When Fe2Co2BeAs2 (space group I4/m) is calculated with r²SCAN, the calculated electronic band gap is 0.00 eV.
We ran r²SCAN+rVV10 on K2Pt3Ge4 (space group I4/mmm) and found that its calculated electronic band gap is 0.00 eV.
When AcAl4 (space group P-6m2) is calculated with r²SCAN, the calculated electronic band gap is 0.00 eV.
When Li3Pr4CuMo8O32 (space group C2) is calculated with r²SCANh (remark: 4f levels left out), the calculated electronic band gap is 1.90 eV.
We ran HSE on LiMg2CdAlS5 (space group Cc) and found that its calculated electronic band gap is 3.78 eV.
We ran r²SCAN on Hf3N (space group R-3m) and found that its calculated electronic band gap is 0.00 eV.
When PbS (space group R-3m) is calculated with rev-vdW-DF2, the calculated electronic band gap is 0.10 eV. Experiment gives PbS (phase not stated) a band gap of 0.41 eV (bulk value).
When Cs2RbGaO3 (space group C2/m) is calculated with GW (G0W0@r²SCAN), the calculated electronic band gap is 4.95 eV.
When Ca17HgSb6(BO3)6 (space group P31m) is calculated with r²SCANh, the calculated electronic band gap is 1.78 eV.
When scheelite-type SrMoO4 is calculated with DD-r²SCANH with spin-orbit coupling, the calculated electronic band gap is 6.65 eV.
When NaSr2Y2Os6Si6 (space group I4/mmm) is calculated with r²SCAN, the calculated electronic band gap is 0.00 eV.
We ran r²SCAN on ZrNbNi3Si (space group R3m) and found that its calculated electronic band gap is 0.00 eV.
We ran r²SCAN on La3Pd15Bi2 (space group P63/mmc) and found that its calculated electronic band gap is 0.00 eV.
When RbAc4Sb3S2 (space group R3m) is calculated with r²SCAN+rVV10, the calculated electronic band gap is 0.47 eV.
We ran r²SCAN on GaZr4N4 (space group P4mm) and found that its calculated electronic band gap is 0.00 eV.
We ran r²SCAN on Ag5Ta4O12 (space group F-43m) and found that its calculated electronic band gap is 0.00 eV.
We ran HSE on Cs2WNIBr4 (space group I4mm) and found that its calculated electronic band gap is 1.54 eV.
We ran HSE on ordered Mg0.25Cd0.75Te (space group I-42m) and found that its calculated electronic band gap is 2.01 eV.
We ran HSE on CaYCuAs2 (space group P63mc) and found that its calculated electronic band gap is 0.28 eV.
When Pb2Ac2O7 (space group Imma) is calculated with HSE, the calculated electronic band gap is 1.40 eV.
When Pb2Y15In15O48 (space group P1) is calculated with r²SCANh, the calculated electronic band gap is 2.83 eV.
We ran G0W0 with spin-orbit coupling on HgMo2Te4 (space group P-3m1) and found that its calculated electronic band gap is 1.03 eV.
When HeY8N8 (space group F-43m) (nonmagnetic calculation) is calculated with r²SCAN, the calculated electronic band gap is 0.60 eV.
When beta-SnSe is calculated with HSE, the calculated electronic band gap is 0.50 eV. As measured, SnSe (orthorhombic alpha-SnSe, Pnma) has a band gap of 0.96 eV (single crystal, 300 K).